Calculated properties

compound & symmetry & case & theory & remark & result & observed \\
\hline
HfLi2K2S4 & C2/m, no. 12 & +2.25% shear strain between [010] and [001] & PET-OMat-S+D3(BJ) (machine-learned potential) & - & energy relative to the unstrained cell 0.548 meV/atom; shear stress 0.378 GPa & - \\
fcc argon & Fm-3m, no. 225 & - & LDA & doubtful & hole mass (harmonic mean over directions) 2.553 m_e & - \\
silicon tetrachloride (SiCl4) & I-43m, no. 217 & - & r2SCAN+D3(BJ) & - & mean electron mass 0.76 electron masses & - \\
Mo2ZrSe8 & P-3m1, no. 164 & - & rVV10 & doubtful: the gap is so narrow that the bands may be inverted & hole mass (harmonic mean over directions) 0.462 m_e & - \\
InSc2S & R-3m, no. 166 & +3% uniaxial strain along [1-100] & HSE06 & - & volume 21.1 Å³ per atom & - \\
lead telluride (PbTe) & P63/mmc, no. 194 & -1% uniaxial strain along [0001] & PBEsol & - & volume 33.9 Å³ per atom & unstrained PbTe (Fm-3m): volume 33.60 Å³/atom (diffraction) \\
NbMo6Cr & Cmmm & - & HISS & - & volume 15.1 Å³ per atom & - \\
NaCrF6 & Fm-3m & - & r2SCAN & - & density 2.418 g/cm³; mean distance to the nearest neighbour 1.834 Å; lattice constant a 8.037 Å; mean distance from the Cr site to its 6 nearest neighbours 1.776 Å & - \\